cesium arsenide (Cs3As) (P6_3/mmc, hexagonal)
functional: GGA-PBE
remark: doubtful: it relaxed to a cell whose proportions differ from the given one's by over 8%
density of states within about 0.2 eV of the Fermi energy: 0.349 states/eV per atom

Gd2Co7-type La2Ni7, -2% (0001) biaxial strain
functional: GGA-PBEsol
V/N: 14.0 Å3/atom
observed: unstrained La2Ni7 (P63/mmc): volume = 15.21 Å³/atom (diffraction)

NiZnSn2 (P-3m1, trigonal)
functional: LDA
remark: without LO-TO splitting
ω_max(Γ): 253 cm^-1

In3AlN4 (P3m1, trigonal)
functional: GFN1-xTB (tight binding)
incompressibility: 80 GPa

Ca2RuNbO6 (P4/mmm, tetragonal)
functional: GGA-PBE
ΔH_f: -2.33 eV per atom

FeCoPtNi (Pmmm, orthorhombic), -2% strain applied along the [010] axis
functional: GGA-PBE
remark: doubtful
Fermi velocity averaged over the Fermi surface: 3.512 10⁵ m/s

AlGa3O6 (Cm), +2% biaxial strain in the (010) plane
functional: GGA-PBEsol
effective mass of electrons: 0.26 m0

Hf2TiNb2N5 (Immm, orthorhombic), +2.25% (010) biaxial strain
functional: GGA-PBE
density of states within about 0.2 eV of the Fermi energy: 0.440 states/eV per atom
strain energy per atom: 21.11 meV/atom
average in-plane stress (tensile positive): 12.79 GPa